First-principles data

Formula & Symmetry & Case & Method & Result & lab value \\
\hline
RhPt$_{2}$B & Pmmn & neutral Pt vacancy, 32-atom cell & HSE12s & density of states within about 0.4 eV of the Fermi energy 0.470 states/eV per atom & - \\
Pd$_{14}$CuBi & Amm2 & neutral Pd vacancy (site 4 of 7), 32-atom cell & DFT-r2SCAN & density of states within about 0.4 eV of the Fermi energy 1.252 states/eV per atom & - \\
Ti2NbRh3 & P4/mmm & neutral Rh vacancy (14-fold site), 24-atom cell & optB86b-vdW & density of states within about 0.4 eV of the Fermi energy 0.874 states/eV per atom & - \\
Mg$_{2}$TiRh$_{4}$In & P4/mmm & neutral In vacancy, 32-atom cell & DFT-PBEsol & density of states within about 0.4 eV of the Fermi energy 0.409 states/eV per atom & - \\
Sc$_{4}$PtZn$_{2}$Ga & R$\bar{3}$m & Ti-on-Sc substitution (8-fold site), 1 in 16 & DFT-PBEsol & density of states within about 0.4 eV of the Fermi energy 0.608 states/eV per atom & - \\
Sc$_{2}$NiZn$_{3}$ & R$\bar{3}$m & - & DFT-r2SCAN & density of states within about 0.4 eV of the Fermi energy 0.702 states/eV per atom & - \\
PdAl & P2$_{1}$3 & Ga-on-Al substitution, 1 in 16 & DFT-r2SCAN & density of states within about 0.4 eV of the Fermi energy 0.262 states/eV per atom & - \\
Ru$_{2}$Al$_{3}$ & I4/mmm & Nb-on-Ru substitution, 1 in 10 & rev-vdW-DF2 & density of states within about 0.4 eV of the Fermi energy 0.312 states/eV per atom & - \\
Y$_{2}$AuAg$_{3}$ & P4mm & Sr-on-Y substitution (next to 6 Ag and 4 Au), 1 in 8 & DFT-r2SCAN & density of states within about 0.4 eV of the Fermi energy 0.360 states/eV per atom & - \\
Sc$_{2}$Ni$_{12}$P$_{7}$ & P$\bar{6}$ & Ta-on-Sc substitution (15-fold site), 1 in 4 & DFT-r2SCAN & density of states within about 0.4 eV of the Fermi energy 0.487 states/eV per atom & - \\
Cu2MnGeS4 & Fmm2 & - & DFT-PBEsol & density of states within about 0.4 eV of the Fermi energy 0.148 states/eV per atom; degree of spin polarisation around E$_{F}$ 24.19 %; maximum atom-resolved spin moment 4.051 Bohr magnetons & Cu2MnGeS4 (Pmn21): ordered moment = 4.3 μB (for Mn, neutron diffraction) \\
TiNb$_{2}$Al$_{9}$ & Fmmm & neutral O interstitial, 36-atom cell & r2SCAN+D3(BJ) & density of states within about 0.4 eV of the Fermi energy 0.286 states/eV per atom & - \\